{"formula": "N2OZr2", "sg": "I4/mmm, tetragonal", "xc": "TM", "volume [Å³/atom]": 17.8}
{"formula": "Ta2CuCS2", "sg": "P3m1", "xc": "r2SCAN", "energy of formation [eV/atom]": -0.85}
{"formula": "zinc monoarsenide", "sg": "P-1, triclinic", "xc": "r2SCAN", "volume [Å³/atom]": 20.8, "experimental value": "ZnAs (Pbca): volume = 19.49 Å³/atom (300 K, diffraction)"}
{"formula": "AuTiZn4", "sg": "P6/mmm, hexagonal", "xc": "r²SCAN+SOC", "density of states within about 0.2 eV of the Fermi level [states/eV per atom]": 0.483}
{"formula": "FPdSe2", "sg": "C222_1, orthorhombic", "xc": "HSE06", "density of states within about 0.2 eV of the Fermi level [states/eV per atom]": 0.335}
{"formula": "AlGaSe5", "sg": "I-4, tetragonal", "case": "at 0.5 GPa", "xc": "r2SCAN", "change in volume [%]": -2.076}
{"formula": "Cd3S3SeZn", "sg": "Pm, monoclinic", "xc": "r2SCAN", "mean electron mass [m_e]": 0.15}
{"formula": "Cu2HgPbS4", "sg": "I-42m, tetragonal", "case": "at 2 GPa", "xc": "r²SCAN+SOC", "volume [Å³/atom]": 21.4}
{"formula": "BiIn2LaS4", "sg": "P2/m, monoclinic", "xc": "r2SCAN", "hole mass (harmonic mean over directions) [m_e]": 0.430, "highest zone-centre vibration of the computed cell [cm⁻¹]": 258.6}
{"formula": "germanium diarsenide", "sg": "Pa-3, cubic", "xc": "HSE06", "lowest optical phonon at the zone centre (negative if imaginary) [cm⁻¹]": 59.31}
{"formula": "CuPtRuTi", "sg": "Pmmm, orthorhombic", "xc": "MACE-MPA-0 (machine-learned potential)", "energy of formation [eV/atom]": -0.51}
{"formula": "Au3Ba2Ga", "sg": "Pmm2, orthorhombic", "xc": "LDA", "density of states within about 0.2 eV of the Fermi level [states/eV per atom]": 0.564}